Calculated properties

Q: What does r²SCAN give for Pt4BiP in C2/m?
A: The mean atomic volume is 17.6 Å³/atom.

Task: estimate the r²SCAN result for Hf2Ni3Ga5 in Cmc21.
Answer: mean atomic volume 14.7 Å³/atom

Q: What does r2SCAN+rVV10 give for CsCuHfSe2S in Cmcm?
A: The mean atomic volume is 24.9 Å³/atom.

Task: estimate the r²SCAN result for RbH3Te in Pnnm.
Answer: mean atomic volume 21.6 Å³/atom

Task: estimate the r²SCAN result for Bi2AuO5 in P4/ncc.
Answer: mean atomic volume 13.5 Å³/atom
Measurements on it find a volume of 14.17 Å³/atom (diffraction).

Task: estimate the r2SCAN+rVV10 result for YbBi2O4 in P21/m.
Answer: mean atomic volume 16.2 Å³/atom

Q: What does r²SCAN give for ZrCoSn in P-62m?
A: The mean atomic volume is 17.6 Å³/atom.
As measured, it has a volume of 17.48 Å³/atom (diffraction).

Q: What does r²SCAN give for V3GaN in Pm-3m?
A: The mean atomic volume is 12.4 Å³/atom.

Q: What does r²SCAN give for Ca2Pd2Pt4P in I4/mmm?
A: The mean atomic volume is 17.4 Å³/atom.

Task: estimate the r2SCAN+rVV10 result for Tl2BeGeTe4 in I-42m.
Answer: mean atomic volume 29.5 Å³/atom

Task: estimate the r2SCAN+rVV10 result for Tl3AgTe2Se6 in C2/m.
Answer: mean atomic volume 27.0 Å³/atom

Task: estimate the r²SCAN result for Sc2Fe3Al9 in C2/c.
Answer: mean atomic volume 15.2 Å³/atom

Q: What does r²SCAN give for Na2LiScCl6 in R3?
A: The mean atomic volume is 23.0 Å³/atom.

Q: What does r²SCAN give for MgHf5 in P-62m?
A: The mean atomic volume is 22.1 Å³/atom.

Task: estimate the r²SCAN result for MnNiGe in P4/nmm.
Answer: mean atomic volume 13.5 Å³/atom

Q: What does r²SCAN give for ScHf2Fe9 in R-3m?
A: The mean atomic volume is 14.1 Å³/atom.

Q: What does r²SCAN give for Li2Se2O7 in Pnma?
A: The mean atomic volume is 13.4 Å³/atom.

Task: estimate the r²SCAN result for BaZr2As2O in P4/mmm.
Answer: mean atomic volume 23.1 Å³/atom

Q: What does r2SCAN+rVV10 give for PbPdBr5 in C2/c?
A: The mean atomic volume is 30.5 Å³/atom.

Task: estimate the r²SCAN result for La2NiGe3 in P6/mmm.
Answer: mean atomic volume 22.2 Å³/atom

Task: estimate the r²SCAN result for A15 W3Si.
Answer: mean atomic volume 14.8 Å³/atom

Task: estimate the r²SCAN result for MgAlF5 in P212121.
Answer: mean atomic volume 10.6 Å³/atom

Task: estimate the r²SCAN result for MgZr2Cu2 in P42/mnm.
Answer: mean atomic volume 17.9 Å³/atom

Task: estimate the r²SCAN result for V2RhIr9 in P4/mmm.
Answer: mean atomic volume 13.9 Å³/atom

Task: estimate the r²SCAN result for Sm3Si2O6Cl5 in C2/m.
Answer: mean atomic volume 20.4 Å³/atom

Q: What does r²SCAN give for half-Heusler YAuSn in F-43m?
A: The mean atomic volume is 25.0 Å³/atom.
In the lab, YAuSn (P63mc) shows a volume of 22.87 Å³/atom (diffraction).

Task: estimate the r²SCAN result for Hf4ZnGaN2 in P-6m2.
Answer: mean atomic volume 15.4 Å³/atom

Q: What does r²SCAN give for Pa5Zr in C2/m?
A: The mean atomic volume is 24.2 Å³/atom.

Task: estimate the r2SCAN+rVV10 result for CsRb2Hg2Br7 in I4/mmm.
Answer: mean atomic volume 35.5 Å³/atom

Q: What does r²SCAN give for Yb2MgReO6 in P21/c?
A: The mean atomic volume is 11.4 Å³/atom.

Q: What does r²SCAN give for Ti6NbIn in Pm-3?
A: The mean atomic volume is 17.9 Å³/atom.

Task: estimate the r²SCAN result for TiWAs2 in Imm2.
Answer: mean atomic volume 16.4 Å³/atom